Simulation summary

Zr2Pt3S3Se7 (space group No. 156) by DFT (LDA) (remark: doubtful: it includes the strain energy of another functional's geometry) → enthalpy of formation -0.83 eV atom⁻¹
Tl3VSeS3 (space group No. 160) by DFT (LDA) (remark: doubtful: it includes the strain energy of another functional's geometry) → enthalpy of formation -0.58 eV atom⁻¹
HfScW2V2 (space group Imm2) by DFT-r2SCAN → enthalpy of formation 0.04 eV atom⁻¹
NiPdSi2 (space group No. 31) by DFT-PBEsol → enthalpy of formation -0.56 eV atom⁻¹
Fe3Ni2 (space group No. 166) by vdW-DF2 (remark: doubtful: it includes the strain energy of another functional's geometry) → enthalpy of formation 0.11 eV atom⁻¹
NaMoO2 (space group No. 166) by DFT-PBEsol → enthalpy of formation -1.76 eV atom⁻¹
SiAl2 (space group No. 164) by MACE-MPA-0 (machine-learned potential) → enthalpy of formation 0.16 eV atom⁻¹
beta-silicon nitride by DFT (LDA) (remark: doubtful: it includes the strain energy of another functional's geometry) → enthalpy of formation -1.40 eV atom⁻¹ [experimental value: formation enthalpy -828 kJ/mol (powder, 298.15 K, fluorine combustion calorimetry)]
Si4Ge3C (space group P-43m) by SCAN → enthalpy of formation 0.21 eV atom⁻¹
cesium silver bismuth iodide double perovskite by DFT-PBEsol → enthalpy of formation -1.04 eV atom⁻¹
wolframite-type magnesium tungstate by DFT-PBE → enthalpy of formation -2.45 eV atom⁻¹ [experimental value: formation enthalpy -345.2 kcal/mol (298 K)]
MgHgSi2O6 (space group No. 146) by MACE-MPA-0 (machine-learned potential) → enthalpy of formation -2.26 eV atom⁻¹
SnGe2O6 (space group No. 5) by MS2 (remark: doubtful: it includes the strain energy of another functional's geometry) → enthalpy of formation -1.55 eV atom⁻¹
Mn3CoB4 (space group No. 6) by DFT-PBEsol → enthalpy of formation -0.50 eV atom⁻¹
Sb4Se3S3 (space group No. 10) by PBE+D3 (remark: doubtful: it includes the strain energy of another functional's geometry) → enthalpy of formation -0.36 eV atom⁻¹
SnGeBi2Te5 (space group No. 1) by DFT (LDA) (remark: doubtful: it includes the strain energy of another functional's geometry) → enthalpy of formation -0.14 eV atom⁻¹
TaV3O8 (space group C2/m) by DFT-r2SCAN (remark: doubtful: it includes the strain energy of another functional's geometry) → enthalpy of formation -2.79 eV atom⁻¹
CsRbSr2Cl6 (space group Amm2) by PET-MAD-S 1.6 (machine-learned potential) → enthalpy of formation -2.64 eV atom⁻¹
As2Se3 (arsenic selenide) (space group No. 12) by r2SCAN+D3(BJ) → enthalpy of formation -0.12 eV atom⁻¹ [experimental value: As2Se3 (phase not stated): formation enthalpy -102.6 kJ/mol]
Ta2PdS6 (space group C2/m), sheet, 1 layer by PET-MAD-S 1.6 (machine-learned potential) (remark: doubtful: it includes the strain energy of another functional's geometry) → enthalpy of formation -0.99 eV atom⁻¹
Nb3WO8 (space group No. 21) by revPBE → enthalpy of formation -2.21 eV atom⁻¹
In4GaAs3Sb2 (space group No. 8) by DFT-PBE → enthalpy of formation -0.18 eV atom⁻¹
GeSn2N4 (space group No. 11) by DFT-PBEsol → enthalpy of formation 0.10 eV atom⁻¹
WMoS2Se2 (space group No. 8) by DFT (LDA) (remark: doubtful: it includes the strain energy of another functional's geometry) → enthalpy of formation -0.85 eV atom⁻¹
YCI (space group No. 12), isolated sheet, 1L by PET-OMat-S (machine-learned potential) (remark: doubtful: it includes the strain energy of another functional's geometry) → enthalpy of formation -0.98 eV atom⁻¹
In5Ga2AlSb8 (space group No. 38) by DFT-PBE → enthalpy of formation -0.13 eV atom⁻¹
WMoAl10 (space group P312) by DFT-r2SCAN (remark: doubtful: it includes the strain energy of another functional's geometry) → enthalpy of formation -0.23 eV atom⁻¹
CsAuO (space group No. 63) by DFT-r2SCAN → enthalpy of formation -0.94 eV atom⁻¹
Na3BS3 (sodium orthothioborate) (space group No. 15) by DFT (LDA) → enthalpy of formation -1.04 eV atom⁻¹
In2GaSeS3 (space group No. 156), isolated sheet, 1L by r2SCAN+rVV10 (remark: doubtful: it includes the strain energy of another functional's geometry) → enthalpy of formation -0.62 eV atom⁻¹
CaPd2As2 (space group No. 139) by vdW-DF (remark: doubtful: it includes the strain energy of another functional's geometry) → enthalpy of formation -0.59 eV atom⁻¹
B3C6PN2 (space group No. 1) by DFT-PBEsol → enthalpy of formation 0.01 eV atom⁻¹